Calculated properties

DFT-PBEsol gives GaZnIr (10-10) [#189] (t<sub>film</sub> = 8.2 Å) a surface energy of 1.55 J/m². hybrid DFT (HSE06) predicts that PdGdSb (10-10) [#186] (t<sub>film</sub> = 3.9 Å) has a net magnetic moment μ of 2.40 μB/atom. DFT (r2SCAN) predicts that Pt substituting for Ir in Ru3Ir2Co [P-3m1] (5.56% Pt) (remark: doubtful) has a total magnetic moment per cell of 22.59 Bohr magnetons. DFT (LDA) gives Cu<sub>3</sub>RuY<sub>4</sub> (110) [#123] (t<sub>film</sub> = 12.0 Å) (remark: doubtful: it includes the strain energy of another functional's geometry) a surface energy of 1.54 J/m². r2SCAN+rVV10 gives RbIO<sub>2</sub>F<sub>2</sub> [#29] a ΔH<sub>f</sub> of -1.67 eV atom⁻¹. Experimentally, it has a formation enthalpy of -875.3 kJ/mol, or -1.512 eV/atom (298 K, solution calorimetry). PET-MAD-S 1.6 (machine-learned potential) predicts that strontium incorporated on the barium sublattice in CaBaLi<sub>2</sub>P<sub>2</sub> [#164] (1 of 4 replaced) has a substitution energy of 0.01 eV. optPBE-vdW predicts that V<sub>5</sub>S<sub>8</sub> [#12] has a mean density of states in a window of roughly ±0.4 eV centred on E<sub>F</sub> of 0.671 states/eV per atom, a spin polarization near E<sub>F</sub> of 17.90 % and a maximum local spin moment of 1.470 Bohr magnetons. When it is measured, the ordered moment is 1.5 μB (for V, neutron diffraction). r2SCAN+D3(BJ)-ATM predicts that iridium incorporated on the aluminum sublattice in AlTi<sub>2</sub>C MAX phase [#194] (1 of 8 replaced) has a substitution energy of 0.53 eV. r2SCAN+D3(BJ) predicts that a sheet of TiCu<sub>2</sub>Te<sub>3</sub> [#11] (1L) has an electron affinity (EA) of 4.49 eV. DFT (r2SCAN) gives AlYSi [#157] a mean density of states in a window of roughly ±0.4 eV centred on E<sub>F</sub> of 0.378 states/eV per atom. HSE12s predicts that Ti<sub>5</sub>Te<sub>8</sub> [#12] has a mean density of states in a window of roughly ±0.4 eV centred on E<sub>F</sub> of 0.486 states/eV per atom. DFT-PBEsol gives BiAgBaSe<sub>3</sub> [#11] a lowest optical phonon frequency at Γ (imaginary shown as negative) of 31.16 1/cm. r2SCAN+SOC gives Ag<sub>2</sub>Pt<sub>5</sub>Mg (100) [#139] (t<sub>film</sub> = 9.8 Å) a mean density of states in a window of roughly ±0.2 eV centred on E<sub>F</sub> of 0.715 states/eV per atom. HSE06+D3(BJ) predicts that a sheet of Sn4PtS10 [C2/m] (2 layers) has an IP of 7.04 eV. hybrid DFT (HSE06) gives lutetium incorporated on the tellurium sublattice (next to 3 As) in Ge<sub>2</sub>As<sub>2</sub>Te<sub>5</sub> [#164] (dopant: Lu, 20%) a theoretical energy separation between the highest filled and lowest empty states of 0.000 eV. DFT-PBEsol gives Al2O3 [Pbcn] a ΔH<sub>f</sub> of -3.06 eV atom⁻¹. Measurements on Al2O3 (phase not stated) find a formation enthalpy of -1676 kJ/mol (298.15 K).